Simulation summary

Task: estimate the GGA-PBEsol result for ScInGa2O6 in R3, rhombohedral.
Answer: formation energy per atom -2.4 eV per atom

Task: estimate the LDA result for a free-standing 2D crystal of BiSbSe2Te in R3m, rhombohedral (3-layer).
Answer: energy of cleavage 0.3 J/m2

Task: estimate the r²SCAN result for TiS2(010) in Pca21, orthorhombic (slab thickness = 11.8 Å).
Answer: EA 5.5 eV

Task: estimate the r²SCAN result for SeS(001) in P4/mmm, tetragonal (slab thickness = 8.2 Å).
Answer: E_vac − EF 5.3 eV

Task: estimate the GGA-PBE result for rock-salt VC(001) in Fm-3m, cubic (slab thickness = 12.5 Å).
Answer: surface energy 1.2 J/m2
Experimentally, VC (Fm-3m) has a mean surface energy of 1.35 J/m².

Task: estimate the LDA result for a free-standing 2D crystal of Mo2Se3S (remark: doubtful).
Answer: E_vac − E_VBM 5.5 eV

Task: estimate the PBE+D3(BJ) result for the (0001) surface of Sn in P63/mmc (7.7 Å film, hydrogen-capped).
Answer: E_vac − E_VBM 4.6 eV

Task: estimate the SevenNet-l3i5 (machine-learned potential) result for β-quartz GeO2 in P6222, hexagonal.
Answer: volume per atom 17 Å^3/atom
When GeO2 (P42/mnm) is measured, the volume is 9.23 Å³/atom (diffraction).

Q: What does SevenNet-0 (machine-learned potential) give for InGaAl10N6P6 in P1?
A: The volume per atom is 15 Å^3/atom.

Task: estimate the GGA-PBEsol result for Cl incorporated on the O sublattice (site 1 of 2) in HfZrSi2O8 in I-4, tetragonal (1 out of 16).
Answer: total spin moment per cell 1 μB and max. atomic spin moment ms 0.489 μB

Q: What does GGA-PBE give for Ga3NAs2(11-20) in P3m1, trigonal (slab thickness = 5.6 Å) (remark: doubtful: it includes the strain energy of another functional's geometry)?
A: The surface energy is 0.3 J/m2.

Q: What does r²SCAN give for TiTa2NbC4 in P2/m?
A: The DOS within ~0.4 eV of EF is 0.308 states/eV per atom.

Task: estimate the GGA-PBEsol result for wurtzite BP(10-10) (slab thickness = 8.3 Å).
Answer: mean nearest-neighbour distance 1.900 Å, separation of the film's two opposite outermost atomic planes 6.451 Å and smallest interatomic separation 1.828 Å

Task: estimate the r²SCAN result for Cd(110) in I4/mmm, tetragonal (slab thickness = 13.6 Å).
Answer: mean nearest-neighbour distance 2.917 Å, separation of the film's two opposite outermost atomic planes 11.08 Å and smallest interatomic separation 2.917 Å

Q: What does GGA-PBE give for BaSrF4(100) in P4/nmm, tetragonal (slab thickness = 8.4 Å) (remark: doubtful: it includes the strain energy of another functional's geometry)?
A: The surface energy is 0.4 J/m2.

Q: What does PET-OMAD-S+D3(BJ) (machine-learned potential) give for Ca6N2BiSb in Fm-3m, cubic?
A: The bulk modulus B is 65 GPa.